Calculated properties

[PBEsol+D3(BJ)] Li4RbCsCl6 (C2/m, monoclinic): theoretical direct band gap = 5.095 eV
[DFT (LDA)] GaBa (Cmcm, orthorhombic) (remark: doubtful: it relaxed to a cell whose proportions differ from the given one's by over 8%): theoretical E_gap = 0.00 eV
[TASK] TlSbF4 (C2), -1% biaxial strain in the (001) plane: theoretical direct band gap = 5.957 eV
[WC] AlAu (P4/nmm, tetragonal): near-Fermi-level density of states (DOS, window half-width ≈ 0.4 eV) = 0.277 states/eV per atom
[r2SCAN+D3(BJ)] Ga2In2S3Se (R3m, rhombohedral): atomic volume = 24.7 Å³ per atom
[BEEF-vdW] CsCl2 (C2/m): atomic volume = 42.0 Å³ per atom
[hybrid DFT (HSE06)] Zr2TiAu (P4/mmm): atomic volume = 20.0 Å³ per atom
[DFT-PBEsol] InAl (Pmmn): density = 5.300 g/cc, nearest-neighbor distance averaged over all atoms = 2.862 Å, cell length a = 2.957 Å, length of lattice vector b = 4.264 Å, c lattice constant = 7.048 Å, Al-site bond length averaged over the 12 nearest neighbours = 3.165 Å
[DFT (r2SCAN)] NbS (P63/mmc, hexagonal), started as wurtzite (remark: doubtful): near-Fermi-level density of states (DOS, window half-width ≈ 0.2 eV) = 1.063 states/eV per atom
[DFT-PBEsol] ZnCdTe2 (P-4m2, tetragonal): theoretical E_gap = 0.82 eV
[MACE-MPA-0 (machine-learned potential)] SnBa2OS3 (Immm, orthorhombic): bulk modulus K = 49 GPa
[DFT-PBEsol] AgCNS (C2/c), +3% shear strain between [010] and [100] (remark: without LO-TO splitting): highest phonon wavenumber at q = 0 (without LO–TO splitting) = 2141 cm^-1 [measured: unstrained AgCNS (C2/c): highest zone-centre phonon = 2150 cm⁻¹ (powder, Raman)]
[hybrid DFT (HSE06)] Ti5VC3 (P31m): formation energy from the elements = -0.71 eV atom⁻¹
[TM] NbCoNiSi2 (I-4m2): total magnetic moment per atom = 0.11 μB per atom
[DFT (LDA)] RhSbSe (P213, cubic), at 10 GPa: theoretical E_gap = 0.77 eV
[HSE03] Bi3SnHf2 (P-4m2, tetragonal): theoretical E_gap = 0.00 eV
[DFT-PBEsol] NiTeSe (P3m1, trigonal): 300 K lattice-scattering resistivity in the basal plane = 19.84 μΩ·cm, phonon resistivity ρ_ph parallel to c at T = 300 K = 22.54 μΩ·cm, e-ph coupling constant = 0.444, mean free path l_e of conduction electrons at 300 K = 7.224 nm
[DFT (r2SCAN)] TaAlO4 (F-43m, cubic), on the lattice of AlVO4: theoretical E_gap = 5.56 eV
[DFT (r2SCAN)] Cu3Fe3Sb2As (P-6, hexagonal) (remark: not the ground state): total magnetic moment per atom = 1.01 μB per atom
[hybrid DFT (HSE06)] FeNbV2 (Fm-3m, cubic): theoretical E_gap = 0.00 eV
[DFT-PBEsol] PtSrBaSi (R3m, rhombohedral), on the lattice of BaSrPtGe: 300 K lattice-scattering resistivity in the basal plane = 40.43 μΩ·cm, phonon resistivity ρ_ph parallel to c at T = 300 K = 955.5 μΩ·cm, e-ph coupling constant = 0.248, mean free path l_e of conduction electrons at 300 K = 9.953 nm
[DFT-PBEsol] Al4W3 (I4/mmm, tetragonal), on the lattice of W3Si4 (remark: without LO-TO splitting): highest phonon wavenumber at q = 0 (without LO–TO splitting) = 417 cm^-1
[PET-MAD-S 1.6 (machine-learned potential)] Mo2Ge (P4/nmm) (remark: without LO-TO splitting): highest phonon wavenumber at q = 0 (without LO–TO splitting) = 265 cm^-1
[DFT (LDA)] CuAu-I-type PdMn, -0.5% biaxial strain in the (001) plane: near-Fermi-level density of states (DOS, window half-width ≈ 0.4 eV) = 0.527 states/eV per atom, largest local magnetic moment (spin contribution) = 3.580 μB [measured: unstrained PdMn (CuAuI type, P4/mmm): ordered moment = 4.4 μB (for Mn, 298 K, neutron diffraction)]